Crystal; Space group; Method; Average volume per atom [Å³ per atom]; measured
Na3 O4 V1; I-42m, tetragonal; r2SCAN; 13.7; -
Sb2 Te3; P-3m1, trigonal; optB86b-vdW; 33.4; Sb2 Te3 (R-3m): volume = 31.97 Å³/atom (302 K, diffraction)